Calculated properties

Within PBE, rhombohedral Ga₅PAs₂Sb₂ (R3m) (remark: doubtful) is found to have a density of electronic states g(E) within roughly 0.2 eV on either side of the Fermi level of 0.033 states/eV per atom. monoclinic TiTaGe₂Si₂ (C2) was studied in PBEsol, where its density of electronic states g(E) within roughly 0.2 eV on either side of the Fermi level equals 0.285 states/eV per atom. PbGe7 (Pmm2) (+4.5% shear strain between [100] and [010]) was studied in GFN1-xTB (tight binding), where its density of electronic states g(E) within roughly 0.2 eV on either side of the Fermi level equals 0.057 states/eV per atom, its E_strain equals 3.623 meV atom⁻¹ and its shear stress component equals 0.966 GPa. Na5NiSO2 (P4/mmm) (+2% biaxial strain in the (100) plane) was studied in PBE, where its density of electronic states g(E) within roughly 0.2 eV on either side of the Fermi level equals 0.612 states/eV per atom, its spin polarization near the Fermi level equals -100 % and its maximum atom-resolved spin moment equals 0.764 μB. Within r²SCAN, hexagonal MoPtS₄ (P6̄m2) is found to have a density of electronic states g(E) within roughly 0.2 eV on either side of the Fermi level of 0.469 states/eV per atom. Within revPBE, rhombohedral lithium manganese dioxide (remark: not the ground state) is found to have a density of electronic states g(E) within roughly 0.2 eV on either side of the Fermi level of 0.675 states/eV per atom, a mean magnitude of the group velocity on the Fermi surface of 1.453 10⁵ m/s, a spin polarization near the Fermi level of 99.50 % and a maximum atom-resolved spin moment of 3.723 μB. Measurements on LiMnO2 (Pmmn) find an ordered moment of 3.69 μB (for Mn, at 11 K, by neutron diffraction, on a powder). Within r²SCAN, monoclinic ZrHf₃Si₄ (Pm) is found to have a density of electronic states g(E) within roughly 0.2 eV on either side of the Fermi level of 0.213 states/eV per atom. Ta6AlSb (Pm-3) was studied in PBEsol, where its density of electronic states g(E) within roughly 0.2 eV on either side of the Fermi level equals 1.156 states/eV per atom. Within PBE, Ba2CuS3 (P-6) (on the lattice of Ba2CuSe3) is found to have a density of electronic states g(E) within roughly 0.2 eV on either side of the Fermi level of 0.720 states/eV per atom, a spin polarization near the Fermi level of -54.71 % and a maximum atom-resolved spin moment of 0.347 μB. Within PBE+D3(BJ), rhombohedral InBAsBi (R3m) (using the InBAsSb cell parameters) (remark: doubtful) is found to have a density of electronic states g(E) within roughly 0.2 eV on either side of the Fermi level of 0.052 states/eV per atom. Within r²SCAN, tetragonal Cu₂TlSe₂ (I4/mmm) (-1.5% strain applied along the [100] axis) is found to have a density of electronic states g(E) within roughly 0.2 eV on either side of the Fermi level of 0.454 states/eV per atom, an E_strain of 0.950 meV atom⁻¹ and a uniaxial stress (tension positive) of -0.926 GPa. A 2D slab of NbSSe was studied in WC, where its density of electronic states g(E) within roughly 0.2 eV on either side of the Fermi level equals 0.893 states/eV per atom.